Mg2 O6 Sb1 Sc1 (space group R3); LAK; hole effective mass m<sub>h</sub>* harmonically averaged over directions: 2.683 m_e
BaTi2O5 (space group Pnma), +0.75% biaxial strain in the (100) plane; B3PW91; calculated band gap E<sub>g</sub>: 4.69 eV [experiment: BaTi2O5 (C2): optical gap 3.4 eV (roughly, at an unstated temperature, from the optical absorption edge, on a single crystal)]
Ba2FePtO6 (space group Fm-3m), -0.8% biaxial strain in the (110) plane; DFT-r2SCAN; volume per atom: 12.9 Å3/atom
Mn2Rh3Ge (space group P63/mmc); DFT (LDA) (remark: not the ground state); net magnetization: 1.41 μB per atom
Nb1 Ta5 (space group P-3m1), +1.5% uniaxial strain parallel to [0001]; vdW-DF3-opt1; average DOS within approximately ±0.2 eV of the Fermi level: 1.343 states/eV per atom
Co1 Pt2 Si1 (space group Fmmm); DFT-r2SCAN; ρ: 14.78 g/cc; mean nearest-neighbor separation: 2.435 Å; lattice constant a: 7.342 Å; b-axis length: 7.389 Å; lattice parameter c: 7.906 Å; average Co-site bond length (2 nearest neighbors): 2.341 Å
stannite-type Cu<sub>2</sub>ZnSiTe<sub>4</sub>, under biaxial strain of +2.4% in the (001) plane, other dimensions fixed; PBEsol+U; calculated band gap E<sub>g</sub>: 0.34 eV [experiment: unstrained Cu2ZnSiTe4 (tetragonal, I-42m): band gap 1.47 eV]
As1 Ba1 K1 (space group P-62m); DFT-HSE06; formation enthalpy: -0.85 eV/atom
Ba1 Co1 O6 Ru1 (space group P-31m); DFT-r2SCAN; average DOS within approximately ±0.4 eV of the Fermi level: 0.451 states/eV per atom; spin polarization ratio near the Fermi energy: -48.44 %; largest atomic spin magnetic moment: 1.135 μ_B
Fe4 Mn1 V5 (space group P4/mmm); DFT-r2SCAN (remark: doubtful); average DOS within approximately ±0.2 eV of the Fermi level: 0.690 states/eV per atom; spin polarization ratio near the Fermi energy: 29.40 %; largest atomic spin magnetic moment: 2.903 μ_B
B4 Ir2 Ti1 (space group Immm), lattice parameters set to TiCo<sub>2</sub>B<sub>4</sub> values; DFT-r2SCAN; mean nearest-neighbor separation: 1.895 Å; average Ir-site bond length (7 nearest neighbors): 2.160 Å
Ba3SnO5 (space group P-43m); DFT-r2SCAN; volume per atom: 20.6 Å3/atom
K5AgO2Te (space group P4/mmm); DFT-r2SCAN; hole effective mass m<sub>h</sub>* harmonically averaged over directions: 1.997 m_e; G<sub>H</sub>: 11.27 GPa; VRH Young's modulus: 29.30 GPa; second-order elastic constant C<sub>11</sub>: 44.58 GPa; second-order elastic constant C<sub>12</sub>: 8.99 GPa
C10H9N3 (space group P-1), at 1.5 GPa; DD-RSH-CAM; calculated band gap E<sub>g</sub>: 4.91 eV
Cd1 Hg1 S1 Te1 (space group R3m), lattice parameters set to HgZnSTe values; vdW-DF2; average DOS within approximately ±0.2 eV of the Fermi level: 0.080 states/eV per atom
Ir8Ni3 (space group C2/m), at 7.5 GPa; DFT-r2SCAN; volume per atom: 13.1 Å3/atom
tetragonal Mo<sub>2</sub>N; vdW-DF3-opt2; average DOS within approximately ±0.2 eV of the Fermi level: 0.699 states/eV per atom
Ag1 Ba1 Fe1 Na1 O8 V2 (space group P3m1), under biaxial strain of +1% in the (0001) plane; DFT-HSE06; lattice constant a: 5.582 Å; lattice parameter c: 6.903 Å; ρ: 4.938 g/cc; mean nearest-neighbor separation: 1.883 Å; ε<sub>⊥</sub> (normal to the (0001) plane): -0.723 %
C<sub>14</sub>H<sub>18</sub>Br<sub>2</sub>At<sub>2</sub>N<sub>2</sub> (space group P-1); v2-sregTM (remark: doubtful); electron effective mass m*: 3.75 m_e
Ba1 Ge2 Pd1 Si1 (space group I4mm), under biaxial strain of +2.25% in the (001) plane, other dimensions fixed; DFT-r2SCAN; mean nearest-neighbor separation: 2.739 Å; shortest bond length from Ge to its first coordination sphere: 2.590 Å; longest Ge–neighbour distance in the first coordination sphere: 2.719 Å
Ca3 O5 Sn1 (space group I4/mcm); rev-vdW-DF2; calculated band gap E<sub>g</sub>: 1.18 eV
Cd1 Hg4 S1 Se3 Te1 (space group C222<sub>1</sub>), under biaxial strain of +2% in the (010) plane, other dimensions fixed; PET-MAD-S 1.6 (machine-learned potential); strain energy E<sub>s</sub>: 6.907 meV/atom; mean biaxial stress (tension positive): 1.772 GPa
I6 K2 Te1 (space group R-3); mBJ; electron effective mass m*: 0.65 m_e
C4H6 (space group C2/m); r2SCAN+D3(BJ); formation enthalpy: 0.02 eV/atom
Sc6HfZr (space group Pmm2); DFT-r2SCAN; lattice constant a: 5.118 Å; b-axis length: 6.588 Å; lattice parameter c: 5.713 Å; ρ: 4.651 g/cc; mean nearest-neighbor separation: 3.178 Å
In4GeBi2Te (space group I-42m); PET-OMAD-S+D3(BJ) (machine-learned potential); lowest optical phonon frequency at Γ (imaginary shown as negative): 17.09 1/cm
Mn2Fe3Ni2 (space group I4mm), -3% biaxial strain in the (110) plane, other dimensions held; DFT-PBEsol (remark: doubtful: the cells may be in different spin or electronic states, so their differences needn't come from the stated change); net magnetization: 0.37 μB per atom
double perovskite NaBa<sub>2</sub>O<sub>6</sub>I; rSCAN; formation enthalpy: -2.10 eV/atom
Pb3 S2 Te2 Zn1 (space group P3m1); AK13; mean electronic dielectric constant ε<sub>∞</sub>: 6.401; mean long-wavelength refractive index: 2.530; double refraction (n<sub>e</sub> − n<sub>o</sub>): 0.085
Ge2 Pd1 Pt1 Ta2 (space group Pmc2<sub>1</sub>); MACE-MPA-0 (machine-learned potential); volume per atom: 15.9 Å3/atom
Pb4S3 (space group R-3m); DFT-HSE06; volume per atom: 27.3 Å3/atom
Al4 O12 Ti2 Zr1 (space group R-3), -3% uniaxial strain parallel to [11-20]; PET-OMat-S (machine-learned potential); strain energy E<sub>s</sub>: 7.975 meV/atom; uniaxial stress (tension positive): -8.436 GPa